DFT results

SCAN predicts that Pb3MgSe4 (space group Pm-3m) has a cell volume per atom of 27.4 Å³/atom.
PBE predicts that rock-salt MgO (-1% (111) biaxial strain) has a cell volume per atom of 9.5 Å³/atom. In experiments on unstrained MgO (Fm-3m), the volume is 9.34 Å³/atom (diffraction).
PBEsol predicts that ordered Cs0.5Rb0.5Cl (space group P4/mmm) has a cell volume per atom of 38.4 Å³/atom.
PBE gives MgCu2-type Al2Sr (space group Fd-3m) a cell volume per atom of 23.8 Å³/atom.
PET-OMAD-S (machine-learned potential) predicts that zinc-blende GaAs (space group F-43m) (at 1 GPa) has a cell volume per atom of 22.4 Å³/atom. Measurements on GaAs (F-43m) at ambient pressure find a volume of 22.59 Å³/atom (diffraction).
PET-OMat-S (machine-learned potential) predicts that Ga2V (space group P6/mmm) has a cell volume per atom of 14.9 Å³/atom.
LDA gives tetragonal PtS (under uniaxial strain of +3% in the [001] direction) a cell volume per atom of 18.0 Å³/atom. As measured, unstrained PtS (P42/mmc) has a volume of 18.36 Å³/atom (diffraction).
LDA predicts that shandite Sn2Ni3S2 (under uniaxial strain of -2.4% in the [0001] direction) has a cell volume per atom of 15.2 Å³/atom. When unstrained Sn2Ni3S2 (R-3m) is measured, the volume is 16.25 Å³/atom (diffraction).
LDA predicts that TiAgIr2 (space group P4/mmm) has a cell volume per atom of 14.4 Å³/atom.
PBE gives rutile GeO2 (+3% (001) biaxial strain) a cell volume per atom of 10.2 Å³/atom. In experiments on unstrained GeO2 (P42/mnm), the volume is 9.23 Å³/atom (diffraction).
PBEsol gives NbNaO2 (space group P6_3/mmc) a cell volume per atom of 10.8 Å³/atom. Measurements on it find a volume of 11.01 Å³/atom (diffraction).
PET-OMAD-S (machine-learned potential) predicts that NaCl-type KI (under 3 GPa) has a cell volume per atom of 36.3 Å³/atom. Experimentally, KI (Fm-3m) at ambient pressure has a volume of 44.09 Å³/atom (diffraction).
PBEsol gives PbLi8O6 (space group R-3) a cell volume per atom of 9.2 Å³/atom. When it is measured, the volume is 9.24 Å³/atom (diffraction).
PBE predicts that rock-salt CsH (space group Fm-3m) has a cell volume per atom of 33.2 Å³/atom. In the lab, CsH (Fm-3m) shows a volume of 32.40 Å³/atom (diffraction).
PET-OMAD-S (machine-learned potential) predicts that 2H-SiC (space group P63mc) (+4.5% biaxial strain in the (10-10) plane) has a cell volume per atom of 11.2 Å³/atom. As measured, unstrained SiC (P63mc) has a volume of 10.34 Å³/atom (diffraction).
LDA predicts that ordered Cd0.5Zn0.5Se (space group P-4m2) has a cell volume per atom of 24.2 Å³/atom.